Q: What does vdW-DF-cx give for a sheet of r-BN (R3m) (1 layer)?
A: The ionization potential is 6.02 eV.

Task: estimate the PBEsol+D3(BJ) result for a two-dimensional (2D) nanosheet of rhombohedral bismuth(III) iodide (N = 2 layers).
Answer: ionization potential 6.41 eV
Experiment gives BiI3 (R-3) an ionisation energy of 6.3 eV (film, ultraviolet photoelectron spectroscopy).

Task: estimate the BLYP result for the (11-20) surface of Pb4SnS2Te3 (R-3m) (8.8 Å film).
Answer: ionization potential 4.42 eV

Q: What does DFT (r2SCAN) give for the (010) face of Li3AlGa2S3Se3 (Cm, monoclinic) (11.0 Å thick film)?
A: The ionization potential is 6.02 eV.

Task: estimate the rev-vdW-DF2 result for the (100) face of In2AlP2As (Imm2, orthorhombic) (8.3 Å thick film).
Answer: ionization potential 5.48 eV

Q: What does optB88-vdW give for the (100) surface of Na6PbO5 (I4mm) (11.7 Å film)?
A: The ionization potential is 3.85 eV.

Q: What does DFT-PBEsol give for the (100) face of In5Sb4Bi (Imm2, orthorhombic) (4.7 Å thick film)?
A: The ionization potential is 4.72 eV.

Task: estimate the HSE06@PBE result for the (110) face of rock-salt lithium chloride (14.3 Å thick film).
Answer: ionization potential 7.71 eV

Task: estimate the PBE+D3 result for a two-dimensional (2D) nanosheet of 2H-stannic sulfide (1-layer).
Answer: ionization potential 7.09 eV
When SnS2 (P-3m1) is measured, the ionisation energy is 6.44 eV (single crystal, 300 K, slight surface contamination, possible band bending, XPS).

Q: What does HSEsol give for the (100) face of AlB2N3 (Imm2, orthorhombic) (5.5 Å thick film)?
A: The ionization potential is 6.71 eV.

Q: What does DFT-PBEsol give for the (010) face of ordered ZnS0.75Se0.25 (Cm, monoclinic) (5.8 Å thick film)?
A: The ionization potential is 6.12 eV.

Q: What does SCAN give for a two-dimensional (2D) nanosheet of ordered MoS1.5Se0.5 (Cm, monoclinic) (1-layer) (remark: doubtful)?
A: The ionization potential is 6.18 eV.

Task: estimate the HSE06@PBE result for the (001) face of B1 calcium monoselenide (14.9 Å thick film).
Answer: ionization potential 5.39 eV

Q: What does DFT (r2SCAN) give for the (110) face of lithium alanate (P-43m, cubic) (14.2 Å thick film)?
A: The ionization potential is 7.14 eV.

Task: estimate the PBE0@PBE result for the (110) face of zinc-blende cadmium(II) telluride (F-43m, cubic) (11.5 Å thick film).
Answer: ionization potential 6.05 eV
As measured, it has an ionisation energy of 5.8 eV ((110) face).

Q: What does DFT (LDA) give for a two-dimensional (2D) nanosheet of Mo2S2SeTe (Cm, monoclinic) (1-layer) (remark: doubtful)?
A: The ionization potential is 5.09 eV.